Simulation summary

MnCN2 (R-3m), sulfur dopant on a nitrogen site, sublattice concentration 1/16
functional: r2SCAN+rVV10
remark: doubtful
total magnetization of the cell: 0.312 μB
highest spin magnetic moment among all atomic sites: 4.327 μB

ordered Nb2W0.5Mo2.5 (110) surface (P4/mmm), film thickness 9.0 Å
functional: HSE06
theoretical bandgap energy: 0.00 eV

HfTeH2 (R3m), I substituting for Te, 1 in 16
functional: HSE06
theoretical max. energy gap near E_F: 0.805 eV
theoretical energy gap between occupied and unoccupied states: 0.000 eV

Ca3Mg4La (110) surface (P4/mmm), film thickness 5.5 Å
functional: HSE06
E_vac − E_F: 3.06 eV

Ti2Sn3Se10 (P-1), aluminum dopant on a tin site (site 2 of 2), sublattice concentration 1/6
functional: LDA
average DOS within approximately ±0.4 eV of the Fermi level: 0.419 states/eV per atom

NpIr2 (Fd-3m), Sr substituting for Np, 1 in 8
functional: HSE06
average DOS within approximately ±0.4 eV of the Fermi level: 0.624 states/eV per atom
electron spin polarization in an energy window around E_F: 41.50 %
total magnetization of the cell: 25.94 μB
highest spin magnetic moment among all atomic sites: 3.659 μB

TiFe2Rh, film, in (110) orientation,, roughly 8 Å in thickness, outermost Fe sites occupied by Mn
functional: PBEsol
remark: doubtful
theoretical bandgap energy: 0.00 eV

Nb3Se4 (0001) surface (P6_3/m), film thickness 8.6 Å
functional: MS0
average DOS within approximately ±0.2 eV of the Fermi level: 0.768 states/eV per atom

Co2Pt3Cu (101) surface (P4/mmm), film thickness 10.4 Å
functional: AM05
magnetization M: 0.81 μB per atom

Cr15Sb (I4_1/amd), two widely spaced dopants
functional: PBEsol
remark: doubtful: the cell, or its vacuum, may be too small for this result
pairwise interaction energy ΔE_int (positive = repulsive): 0.397 eV

hexagonal CrSi2, lithium dopant on a silicon site, sublattice concentration 1/18
functional: MACE-MPA-0 (machine-learned potential)
substitution energy E_sub: 0.82 eV

LaRhAl4Si2 (P4/mmm), neutral interstitial carbon, vs. pure elements, 32 atoms/cell
functional: HSE06
remark: doubtful: it includes the strain energy of another functional's geometry
ΔE_f: 2.21 eV

ordered Mg0.4Zn0.6Se (100) surface (I-4m2), film thickness 6.1 Å
functional: WC
remark: doubtful: it includes the strain energy of another functional's geometry
surface energy: 0.55 J/m2

4H-SiC (P63mc), Zn substituting for Si (site 2 of 2), 1 in 16
functional: B1WC
remark: doubtful: the moment doesn't fit the electron count, so bands are partly filled on this k-mesh
theoretical max. energy gap near E_F: 1.499 eV
theoretical energy gap between occupied and unoccupied states: 0.000 eV
total magnetization of the cell: 1 μB
highest spin magnetic moment among all atomic sites: 0.135 μB
observed: undoped SiC (4H, P63mc): band gap = 3.2 eV (298 K)

HfSnS2Te2 (P3m1), neutral Te-on-Sn antisite (next to 6 Te), 36-atom cell, from the pure elements
functional: r2SCAN+D3(BJ)
remark: doubtful: it includes the strain energy of another functional's geometry
ΔE_f: 0.78 eV

CdCo2F6 (10-10) surface (P-31m), film thickness 13.4 Å
functional: PBEsol
surface energy: 0.70 J/m2

GaS (R-3m)
functional: r2SCAN+rVV10
lattice parameter along the a axis: 3.589 angstrom
lattice constant c: 23.26 angstrom
observed: a = 3.605, c = 23.45 Å (3-layer polytype, powder X-ray diffraction)

C15 TiCo2 (Fd-3m), arsenic dopant on a titanium site, sublattice concentration 1/8
functional: PBEsol+DMFT
maximum dynamically screened moment of a d shell in the paramagnetic state: 0.328 μB
largest instantaneous d-shell magnetic moment: 1.634 μB

ThOsSi3 (I4mm), germanium dopant on a silicon site (5-fold site), with 16.7% germanium
functional: mBEEF
average DOS within approximately ±0.4 eV of the Fermi level: 0.355 states/eV per atom

argutite (GeO2), tantalum dopant on a germanium site, sublattice concentration 1/8
functional: LDA
remark: doubtful: it includes the strain energy of another functional's geometry
substitution energy E_sub: -2.85 eV

Ba3Ti2PbO9 (P-3m1), fluorine dopant on an oxygen site (next to 2 Ti), sublattice concentration 1/18
functional: PBEsol
substitution energy E_sub: -0.93 eV

Ti2Cr2C3 (R-3m)
functional: MACE-MPA-0 (machine-learned potential)
formation energy: -0.30 eV atom⁻¹

Mg2ZnN2 (100) surface (C2/m), film thickness 4.6 Å
functional: HSE06
conduction band minimum below the vacuum level: 3.89 eV

Au2AgZn (P4/mmm), (110) surface, 4.2 Å film
functional: HSE12s
remark: doubtful
average DOS within approximately ±0.2 eV of the Fermi level: 0.199 states/eV per atom